Calculated properties

CaMgF4 (Cmmm) by DFT-PBE -> lattice constant a 6.978 Å, length of lattice vector b 7.130 Å, lattice constant c 3.329 Å
ZrTiSi2 (Pmn2_1) by DFT-PBEsol -> lattice constant a 3.699 Å, length of lattice vector b 6.696 Å, lattice constant c 5.137 Å
SrFI, 2D sheet by DFT-PBEsol -> lattice constant a 4.177 Å, mean NN distance 2.781 Å, geometric thickness (center to center of the outermost atoms) 5.970 Å, mean interatomic distance between strontium and its 4 nearest neighbouring atoms 2.482 Å
LiMnF3 (R-3) by DFT-r2SCAN -> lattice constant a 5.226 Å, lattice constant c 13.88 Å
Hf3TiC4 (Pmmm), W substituting for Ti, 1 in 4 by DFT-PBEsol -> lattice constant a 3.208 Å, length of lattice vector b 4.542 Å, lattice constant c 6.417 Å, average bond length at the dopant site (6 nearest neighbors) 2.217 Å, volumetric strain based on volume per atom -0.247 %
WReSe4 (P-1) by PBE+D3(BJ) -> lattice constant a 6.588 Å, length of lattice vector b 6.701 Å, lattice constant c 6.713 Å, density 9.256 g/cc, mean NN distance 2.519 Å, average layer-to-layer distance 6.390 Å
Ga2AlP3 (I-4m2) by DFT-r2SCAN -> lattice constant a 3.863 Å, lattice constant c 16.38 Å, density 3.525 g/cc, mean NN distance 2.364 Å, mean interatomic distance between phosphorus and its 4 nearest neighbouring atoms 2.365 Å
ferroelectric lithium metaniobate, cadmium on the lithium site (Cd_{Li}), 25% Cd by DFT-PBE -> lattice constant a 5.317 Å, lattice constant c 13.98 Å, average bond length at the dopant site (6 nearest neighbors) 2.397 Å, volumetric strain based on volume per atom 4.954 %
SnSi5C6 (P3m1), gallium on the silicon site (Ga_{Si}) (site 1 of 5), 1 in 15 by DFT-PBE -> lattice constant a 3.183 Å, lattice constant c 15.77 Å, average bond length at the dopant site (4 nearest neighbors) 2.052 Å, volumetric strain based on volume per atom 0.983 %
Sn2S3Te (P3m1), iodine on the tellurium site (I_{Te}), 1 in 4 by PBE+D3(BJ) -> lattice constant a 3.765 Å, lattice constant c 12.16 Å, average bond length at the dopant site (3 nearest neighbors) 3.119 Å, volumetric strain based on volume per atom 1.456 %
m-lanthanum orthoniobate by DFT-PBE -> lattice constant a 7.677 Å, length of lattice vector b 11.72 Å, lattice constant c 5.429 Å [observed: a = 5.558, b = 11.529, c = 5.201 Å (monoclinic fergusonite, 300 K, I2/a setting, powder XRD, on the paper's own axes)]
K2TaNbO6 (P4/mmm) by DFT (LDA) -> lattice constant a 3.953 Å, lattice constant c 7.906 Å
Al2NP (C222), oxygen on the phosphorus site (O_{P}), under +0.8% of biaxial strain in the (110) plane (on the ordered crystal's own axes), 1 in 8 by DFT-PBE -> lattice constant a 4.786 Å, length of lattice vector b 4.993 Å, lattice constant c 4.954 Å, average bond length at the dopant site (4 nearest neighbors) 2.065 Å, volumetric strain based on volume per atom -2.680 %
double perovskite Cs2NaScCl6 (Fm-3m) by DFT-PBEsol -> lattice constant a 10.41 Å [observed: a = 10.488 Å (elpasolite (cubic K2NaAlF6 type), powder X-ray diffraction)]
CuPt-ordered InGaP2 (R3m) by DFT-r2SCAN -> lattice constant a 4.013 Å, lattice constant c 19.75 Å
GaIn3N4 (P-43m), zinc on the gallium site (Zn_{Ga}), 1 in 4 by DFT-PBE -> lattice constant a 4.922 Å, average bond length at the dopant site (4 nearest neighbors) 2.076 Å, volumetric strain based on volume per atom 0.335 %
HfTiS4 (P2/m) by r²SCAN+D3(BJ) -> lattice constant a 5.767 Å, length of lattice vector b 3.521 Å, lattice constant c 6.090 Å, density 4.761 g/cc, mean NN distance 2.452 Å, conventional unit-cell parameter β 90.05 °
Mg2TiSiO6 (R3), niobium on the titanium site (Nb_{Ti}), 1 in 4 by DFT-PBEsol -> lattice constant a 4.957 Å, lattice constant c 13.55 Å, average bond length at the dopant site (6 nearest neighbors) 2.013 Å, volumetric strain based on volume per atom 1.358 %
Ga3AlSb4 (Pmm2) by DFT (LDA) -> lattice constant a 4.304 Å, length of lattice vector b 8.609 Å, lattice constant c 6.056 Å
IrCuAl2 (Pmmm), under -3% of biaxial strain in the (100) plane by DFT-PBE -> lattice constant a 2.907 Å, length of lattice vector b 3.151 Å, lattice constant c 5.851 Å
Ga2NP (P3m1) by DFT-PBE -> lattice constant a 3.554 Å, lattice constant c 5.902 Å
MgAl2S4 (Fd-3m) by DFT-r2SCAN -> lattice constant a 10.17 Å
InAlN2 (Cm), oxygen on the nitrogen site (O_{N}) (site 1 of 4), 6.25% O by DFT-PBEsol -> lattice constant a 12.15 Å, length of lattice vector b 3.304 Å, lattice constant c 5.794 Å, average bond length at the dopant site (4 nearest neighbors) 2.093 Å, volumetric strain based on volume per atom 0.594 %
Cu2Sb-type manganese aluminum germanide by DFT-PBEsol -> lattice constant a 3.848 Å, lattice constant c 5.833 Å, density 5.944 g/cc, mean NN distance 2.507 Å, shortest nearest-neighbor distance 2.503 Å [observed: a = 3.91, c = 5.943 Å (tetragonal, X-ray diffraction), density 5.65 g/cm³ (tetragonal)]
tantalum disulphide, scandium on the tantalum site (Sc_{Ta}) in a sheet, under +4% of biaxial strain in its plane, 1 in 12 by DFT-PBE -> lattice constant a 3.475 Å, geometric thickness (center to center of the outermost atoms) 3.074 Å, average bond length at the dopant site (6 nearest neighbors) 2.640 Å, areal strain based on area per atom 0.000 %
MoW3Te8 (Pm), bromine on the tellurium site (Br_{Te}) (site 7 of 8), 12.5% Br by r²SCAN+D3(BJ) -> lattice constant a 6.256 Å, length of lattice vector b 3.473 Å, lattice constant c 14.27 Å, average bond length at the dopant site (3 nearest neighbors) 2.782 Å, volumetric strain based on volume per atom -0.692 %
GaAs (Cmc21), Ge substituting for Ga, under +1% of biaxial strain in the (10-10) plane, 1 in 16 by DFT-PBEsol -> lattice constant a 4.028 Å, length of lattice vector b 6.900 Å, lattice constant c 6.640 Å, average bond length at the dopant site (4 nearest neighbors) 2.504 Å, volumetric strain based on volume per atom 0.452 %
zinc-blende cadmium(II) telluride (F-43m) by DFT-PBE -> lattice constant a 6.595 Å, density 5.558 g/cc, mean NN distance 2.856 Å, mean interatomic distance between tellurium and its 4 nearest neighbouring atoms 2.856 Å [observed: a = 6.481 Å (zincblende, 300 K), density 5.86 g/cm³ (300 K)]
Zr2CN (R-3m) by DFT-PBEsol -> lattice constant a 3.261 Å, lattice constant c 15.99 Å, density 7.052 g/cc, mean NN distance 2.304 Å, shortest nearest-neighbor distance 2.301 Å
antiperovskite trisodium oxybromide, tellurium on the bromine site (Te_{Br}), 1 in 8 by DFT-PBE -> lattice constant a 4.630 Å, average bond length at the dopant site (12 nearest neighbors) 3.244 Å, volumetric strain based on volume per atom 1.318 %
CdZn2O3 (P3m1), aluminum on the cadmium site (Al_{Cd}), 1 in 4 by DFT-PBE -> lattice constant a 3.353 Å, lattice constant c 8.210 Å, average bond length at the dopant site (4 nearest neighbors) 1.803 Å, volumetric strain based on volume per atom -3.612 %
PtNiSi2 (Pmn2_1), palladium on the nickel site (Pd_{Ni}), under -3.6% of biaxial strain in the (010) plane (on the ordered crystal's own axes), 25% Pd by DFT-PBE -> lattice constant a 3.395 Å, length of lattice vector b 5.720 Å, lattice constant c 5.627 Å, average bond length at the dopant site (10 nearest neighbors) 2.650 Å, volumetric strain based on volume per atom 1.732 %